Computed values

Formula	Symmetry	System	Functional	Remark	Result	expt.
CMg3Te	Pm-3m	-0.8% biaxial strain in the (001) plane	DFT-PBEsol	doubtful	static dielectric constant 27.8	-
hexagonal Ag2O	P-3m1	+3% biaxial strain in the (0001) plane	DFT (LDA)	-	volume 13.7 Å^3/atom	unstrained Ag2O (Pn-3m): volume 17.98 Å³/atom (diffraction)
CrO6W	P4/nmm	-	DFT (LDA)	doubtful: it includes the strain energy of another functional's geometry	E_form -2.03 eV atom⁻¹	-
NiO6Pr2Ti	Fm-3m	-	DFT-r2SCAN	-	density of states at the Fermi energy 2.018 states/eV per atom; spin polarisation near the Fermi level 100 %; max. atomic spin moment m_s 2.038 Bohr magnetons	-
CuTi	R-3m	-	SCAN	-	mean density of states in a window of roughly ±0.2 eV centred on E_F 1.197 states/eV per atom; average electron speed at the Fermi level 3.404 10⁵ m/s	-
As3B2In	Fmm2	-	DFT (LDA)	-	E_form 0.48 eV atom⁻¹	-
Cl2ORu	-	nanosheet	WC	-	mean density of states in a window of roughly ±0.2 eV centred on E_F 0.255 states/eV per atom	-
6H-CSi	-	-	GFN1-xTB (tight binding)	-	θ_D^el 996.9 K	Debye temperature 1200 K (6H, 300 K)
Co5IrMoW	Amm2	-	DFT-PBEsol	-	volume 11.7 Å^3/atom	-
Ge5N8Si	Pm	+1.5% biaxial strain in the (010) plane, other dimensions held	DFT (LDA)	-	electron effective mass 0.30 m_0	-
Ni3Rb2S4	Fmmm	-2.25% uniaxial strain along [010]	DFT-PBEsol	-	softest optical mode frequency at q = 0 (negative if unstable) 69.79 cm⁻¹	-
Hf4Si5W	R-3m	at 9 GPa	DFT-r2SCAN	-	volume 17.2 Å^3/atom	-
ScAlO3	R32	-	DFT-PBEsol	-	theoretical band gap E_g 4.43 eV	-
BiO3Ru	R3m	-	MACE-MPA-0 (machine-learned potential)	-	volume 13.5 Å^3/atom	-
K3PdCoO4	Cmcm	-	DFT-r2SCAN	-	max. atomic spin moment m_s 1.760 Bohr magnetons	-
MgO4SnZn2	P-42m	at 12 GPa	rev-vdW-DF2	-	electron effective mass 0.40 m_0	-